First-principles data

When ordered Cd0.4Hg0.6S [R3m] (+2.4% uniaxial strain along [1-100]) is calculated with hybrid DFT (HSE06), the volume is 26.0 Å³ per atom.
When CoPt6In [P4/mmm] is calculated with PET-OMat-S (machine-learned potential) (remark: not the ground state), the volume is 15.6 Å³ per atom.
We ran HSE06+D3 on N [Cmcm] (at 4.5 GPa) and found that its volume is 14.6 Å³ per atom.
We ran DFT (r2SCAN) on U2RuC2 [I4/mmm] (remark: doubtful) and found that its volume is 14.9 Å³ per atom.
When Li3Nb2S11 [C2/c] is calculated with DFT-PBEsol, the volume is 22.3 Å³ per atom.
We ran DFT-PBEsol on SnO2 [Fd-3m] and found that its volume is 14.9 Å³ per atom. Experimentally, SnO2 (P42/mnm) has a volume of 11.91 Å³/atom (diffraction).
When YbScRh2Te2 [P-4m2] is calculated with DFT (r2SCAN), the volume is 21.6 Å³ per atom.
When ordered Sr0.5Ca0.5Mg2Al2N4 [P1] is calculated with hybrid DFT (HSE06), the volume is 12.1 Å³ per atom.